Calculated properties

## AlN (aluminum nitride), +1% biaxial strain in the (0001) plane
HSE06@PBE results
calculated smallest valence-to-conduction band gap at the same k-point: 5.304 eV
expt.: unstrained AlN (2H, P63mc): band gap = 6.2 eV (direct)

## barium-I, at 3 GPa
DFT (LDA) results
density of states N(E) averaged over approximately EF ± 0.2 eV: 1.236 states/eV per atom
mean magnitude of the group velocity on the Fermi surface: 4.353 10⁵ m/s
GH: 8.56 GPa
Hill Young's modulus EH: 21.99 GPa
elastic tensor component C11: 21.65 GPa
elastic tensor component C12: 14.74 GPa
expt.: Ba (Im-3m) at ambient pressure: shear modulus = 5 GPa, C11 = 12.6 GPa (single crystal), C12 = 8 GPa (single crystal); Ba (bcc, Im-3m) at ambient pressure: Young's modulus = 12.4 GPa

## Ge₂TaTi [R3̄m]
DFT-PBEsol results
lowest q = 0 optical phonon frequency ν_opt (minus sign if imaginary): 141.7 cm-1
phonon resistivity ρph perpendicular to c at room temperature: 47.81 uOhm cm
phonon-induced electrical resistivity in the c direction at room temperature: 56.05 uOhm cm
e-ph coupling constant: 0.723
electron MFP at room temperature: 2.691 nm

## GeS2 [I-42d], on the lattice of GeSe2
HSE06@PBE results
calculated band gap: 3.50 eV
expt.: unstrained GeS2 (phase not stated): band gap = 3.4 eV

## Al₂AsP₃Sb₂ [P3m1]
DFT (LDA) results
average volume per atom: 24.4 Å³ per atom

## LuRu₂Ti [Fm3̄m]
vdW-DF results
remark: doubtful: it includes the strain energy of another functional's geometry
enthalpy of formation: -0.51 eV per atom

## NaAu [Fd-3m]
AM05+SOC results
average volume per atom: 19.4 Å³ per atom

## rock-salt calcium sulfide, +2.4% uniaxial strain along [001]
PBE+D3(BJ) results
remark: doubtful
average electron effective mass: 0.42 mₑ

## B1 calcium selenide, -1% biaxial strain in the (001) plane
TASK results
orientationally averaged effective hole mass (harmonic average): 0.469 mₑ

## FeAs2 [Pnnm]
DFT-r2SCAN results
calculated band gap: 0.49 eV
expt.: band gap = 0.2 eV (marcasite, single crystal, electrical resistivity)

## Ag₂InMg [Fm3̄m]
PET-OMAD-S (machine-learned potential) results
remark: without LO-TO splitting
highest Γ-point phonon frequency: 203 cm-1

## δ-hafnium nitride
DFT-PBEsol results
density of states N(E) averaged over approximately EF ± 0.2 eV: 0.301 states/eV per atom
mean magnitude of the group velocity on the Fermi surface: 11.04 10⁵ m/s
orientationally averaged unscreened plasma frequency: 9.314 eV
orientationally averaged ρλ figure of merit: 6.477 10⁻¹⁶ Ω m²
expt.: HfN (Fm-3m): plasma energy = 7.3 eV (film, 295 K, Drude-Lorentz fit to published optical spectra)

## Ag₂AuSb [P3̄m1]
PBEsol+SOC results
calculated band gap: 0.00 eV

## AlCSiZr [P4/mmm]
DFT-PBEsol results
lowest q = 0 optical phonon frequency ν_opt (minus sign if imaginary): -274.1 cm-1

## hcp Ag [P63/mmc], at 4.5 GPa
DFT-PBEsol results
average volume per atom: 16.1 Å³ per atom
expt.: Ag (P63/mmc) at ambient pressure: volume = 17.81 Å³/atom (diffraction)

## K4ZnP2 [R-3m]
DFT-PBEsol results
average volume per atom: 33.3 Å³ per atom
expt.: volume = 34.53 Å³/atom (diffraction)